Calculated properties

MACE-MPA-0 (machine-learned potential) gives NaYBi (space group I4/mmm) a VRH shear modulus G of 23.31 GPa, a Young's modulus (Voigt–Reuss–Hill average) of 57.36 GPa, a second-order elastic constant C11 of 67.62 GPa, a second-order elastic constant C12 of 32.22 GPa, a second-order elastic constant C13 of 10.53 GPa and a second-order elastic constant C33 of 77.82 GPa. DFT-PBEsol predicts that the (110) surface of MoGeSi (space group I4mm) (4.6 Å film) has an average DOS within approximately ±0.2 eV of the Fermi level of 0.737 states/eV per atom. MEAM (force field) gives the (111) facet of Cu-Ni compound Cu3Ni (space group Pm-3m, no. 221) (6.1 Å thick film) an E_surf of 1.24 J/m2. DFT-PBEsol predicts that the Ta-Pt-Al compound TaPtAl2 (space group Pmc2_1, no. 26) has an average DOS within approximately ±0.2 eV of the Fermi level of 0.502 states/eV per atom. PBE+D3(BJ) gives a sheet of VOCl (space group Pmmn) (2 layers) a work function φ of 5.17 eV. DFT-PBEsol gives the (100) facet of Ag-Al compound AgAl5 (space group C2/m, no. 12) (21.0 Å thick film) (remark: doubtful) an average DOS within approximately ±0.2 eV of the Fermi level of 0.387 states/eV per atom. DFT-PBE predicts that AgBrClNa (space group R3m, no. 160) has a cell volume per atom of 24.4 Å3/atom. DFT-PBEsol predicts that the (100) facet of Ni-Fe compound Ni3Fe (space group Pmmn, no. 59) (6.0 Å thick film) has an average nearest-neighbor distance ⟨d_NN⟩ of 2.425 angstrom, a geometric slab thickness excluding atomic radii of 3.999 angstrom and a shortest interatomic distance d_min of 2.420 angstrom. Experiment gives Ba2CoO4 (monoclinic, P21/c) an ordered moment of 2.69 μB (single crystal, for Co, 5 K, single-crystal neutron diffraction). DFT-PBEsol gives Ba2CoO4 (barium cobalt oxide) (space group Pnma, no. 62) (remark: not the ground state) a largest local spin magnetic moment μ_spin of 2.736 μB. DFT-PBE predicts that the Mn-Fe-Co compound MnFeCo2 (space group Imm2, no. 44) has a magnetization M of 2.20 μB/atom. Experimentally, LiCl (Fm-3m) has a longitudinal speed of sound of 5.273 km/s (rock salt, 295 K, Hill average of measured single-crystal constants, ultrasonic pulse), a transverse speed of sound of 3.058 km/s (298 K) and a Debye temperature of 422 K (calorimetric, low-temperature limit). DFT-PBEsol predicts that rock-salt LiCl (space group Fm-3m) has an aggregate compressional wave velocity V_P of 5.546 km/s, a transverse acoustic velocity v_T in polycrystalline form of 3.307 km/s and an elastic Debye temperature θ_D of 430.5 K. MACE-MPA-0 (machine-learned potential) predicts that CSi12Sn3 (space group P3m1, no. 156) has a cell volume per atom of 21.3 Å3/atom. HSE06@PBE gives 3C-silicon carbide(110) surface (9.3 Å film with H-terminated surfaces) a VBM depth below vacuum of 5.69 eV. DFT (LDA) gives SSeZn2(11-20) surface (space group P3m1, no. 156) (7.7 Å thick film) an EA of 3.78 eV. DFT-r2SCAN predicts that In2AlGa2As4Sb (space group Cm) has an average nearest-neighbor distance around Ga (CN = 4) of 2.513 angstrom and an average nearest-neighbor distance around Al (CN = 4) of 2.527 angstrom. DFT (LDA) gives GeNiPtSi(010) surface (space group Pmc2_1, no. 26) (17.7 Å thick film) an average DOS within approximately ±0.2 eV of the Fermi level of 0.394 states/eV per atom.